Computed values

Within r2SCAN meta-GGA, TiPt2In (P4/mmm) (on the lattice of ScPt2In) is found to have a DOS near EF (about ±0.2 eV) of 0.679 states/eV per atom, an average Fermi velocity of 3.443 10⁵ m/s, a direction-averaged Drude plasma frequency of 3.915 eV, an ab-plane unscreened plasma frequency of 4.073 eV, an unscreened plasma frequency along c of 3.578 eV and a ρ × λ (directional average) of 13.93 10⁻¹⁶ Ω m². TiVSi (P4/nmm, No. 129) was studied in DFT (PBEsol), where its DOS near EF (about ±0.2 eV) equals 0.763 states/eV per atom, its VRH shear modulus G equals 55.14 GPa, its Hill-averaged Young's modulus equals 148.5 GPa, its C11 equals 195.6 GPa, its C12 equals 172.7 GPa and its C13 equals 93.35 GPa. RuScK₂O₆ (Fm3̄m, No. 225) (using the K₂LaRuO₆ cell parameters) was studied in r²SCAN+rVV10, where its DOS near EF (about ±0.2 eV) equals 0.517 states/eV per atom. Within BEEF-vdW, V₃S₂ (I4/mmm, No. 139) (at p = 6 GPa) is found to have a DOS near EF (about ±0.2 eV) of 0.693 states/eV per atom. Within rSCAN, ordered PtS₀.₅Se₁.₅ (Cm, No. 8) (at p = 6 GPa) is found to have a DOS near EF (about ±0.2 eV) of 0.181 states/eV per atom. PtSeTe (P3̄m1, No. 164) (ε_[11̄00] = -1.5%, uniaxial) was studied in vdW-DF-cx, where its DOS near EF (about ±0.2 eV) equals 0.409 states/eV per atom. ordered PbGe₀.₂₅Sn₀.₇₅ (Cmm2, No. 35) (ε_[001] = +1.2%, uniaxial) was studied in r2SCAN meta-GGA, where its DOS near EF (about ±0.2 eV) equals 0.172 states/eV per atom, its energy relative to the unstrained structure equals 0.570 meV atom⁻¹ and its axial stress under uniaxial loading (tensile positive) equals 0.365 GPa. NiBaGe (P4/nmm, No. 129) was studied in r2SCAN meta-GGA, where its DOS near EF (about ±0.2 eV) equals 0.683 states/eV per atom, its direction-averaged Drude plasma frequency equals 3.492 eV, its ab-plane unscreened plasma frequency equals 4.063 eV, its ρ × λ (directional average) equals 19.84 10⁻¹⁶ Ω m² and its ρ0λ within the basal plane equals 14.86 10⁻¹⁶ Ω m². Within r2SCAN meta-GGA, AlB2-type chromium diboride (P6/mmm, No. 191) (+2.25% shear, axes [11̄00] and [112̄0]) is found to have a DOS near EF (about ±0.2 eV) of 0.396 states/eV per atom, an average Fermi velocity of 3.215 10⁵ m/s, a spin polarization near EF of 67.90 %, a maximum atom-resolved spin moment of 2.070 μB, an energy relative to the unstrained structure of 2.994 meV atom⁻¹ and a stress in shear of 5.342 GPa. In the lab, unstrained CrB2 (hexagonal C32 (AlB2-type), P6/mmm) shows an ordered moment of 0.5 μB (single crystal, for Cr, neutron scattering). Within r2SCAN meta-GGA, SnCdO₂ (I4̄2d, No. 122) is found to have a DOS near EF (about ±0.2 eV) of 0.123 states/eV per atom. ordered Ru₂Ge₀.₅Si₀.₅ (P4/mmm, No. 123) (using the Pt₄GeSi cell parameters) was studied in r²SCAN+SOC, where its DOS near EF (about ±0.2 eV) equals 1.358 states/eV per atom. Within r2SCAN meta-GGA, ordered Zr₀.₅Ti₀.₅VN₂ (Pmmm, No. 47) is found to have a DOS near EF (about ±0.2 eV) of 0.626 states/eV per atom. Within optB88-vdW, hexagonal molybdenum phosphide is found to have a DOS near EF (about ±0.2 eV) of 0.414 states/eV per atom and an average Fermi velocity of 5.897 10⁵ m/s. Within LDA (VWN), ordered Ru₂ZnSn₀.₅Ge₀.₅ (P4/mmm, No. 123) is found to have a DOS near EF (about ±0.2 eV) of 1.024 states/eV per atom. Within optB88-vdW, L12 Pt3Ni (Pm-3m) is found to have a DOS near EF (about ±0.2 eV) of 1.683 states/eV per atom, an average Fermi velocity of 2.787 10⁵ m/s and a maximum atom-resolved spin moment of 0.722 μB. Au4AgSn3 (Pmm2) (-2% uniaxial strain along [001]) was studied in HSE06 hybrid DFT, where its DOS near EF (about ±0.2 eV) equals 0.345 states/eV per atom, its energy relative to the unstrained structure equals 1.408 meV atom⁻¹ and its axial stress under uniaxial loading (tensile positive) equals -0.992 GPa. YAl₃ (Pm3̄m, No. 221) (using the Mg₃Y cell parameters) was studied in WC, where its DOS near EF (about ±0.2 eV) equals 0.553 states/eV per atom. Pd₅TiP (P4/mmm, No. 123) was studied in HSE06 hybrid DFT, where its DOS near EF (about ±0.2 eV) equals 0.367 states/eV per atom, its VRH shear modulus G equals 55.41 GPa, its Hill-averaged Young's modulus equals 151.5 GPa, its C11 equals 235.2 GPa, its C12 equals 195.3 GPa and its C13 equals 140.8 GPa. GaFe₇ (Fm3̄m, No. 225) was studied in r2SCAN meta-GGA, where its DOS near EF (about ±0.2 eV) equals 0.613 states/eV per atom, its spin polarization near EF equals -61.50 % and its maximum atom-resolved spin moment equals 2.968 μB. Within r²SCAN+SOC, SnSc₄C₂Sb (P6̄m2, No. 187) is found to have a DOS near EF (about ±0.2 eV) of 0.344 states/eV per atom. Within BEEF-vdW, GaZn₂Nb (P4/mmm, No. 123) (ε_[100] = -1.5%, uniaxial) is found to have a DOS near EF (about ±0.2 eV) of 0.227 states/eV per atom, an average Fermi velocity of 7.053 10⁵ m/s, an energy relative to the unstrained structure of 2.148 meV atom⁻¹ and an axial stress under uniaxial loading (tensile positive) of -2.628 GPa. Within HSE06 hybrid DFT, TiTaC₂ (Pmmn, No. 59) is found to have a DOS near EF (about ±0.2 eV) of 0.227 states/eV per atom. Fe2Pt3Ni (C2/m) was studied in r2SCAN meta-GGA, where its DOS near EF (about ±0.2 eV) equals 0.563 states/eV per atom, its spin polarization near EF equals -54.90 % and its maximum atom-resolved spin moment equals 3.436 μB. ScTiN (P-6m2) was studied in TPSS (remark: doubtful: the average over energy may be far from the value at the Fermi level itself, and can even change the other way), where its DOS near EF (about ±0.2 eV) equals 0.493 states/eV per atom.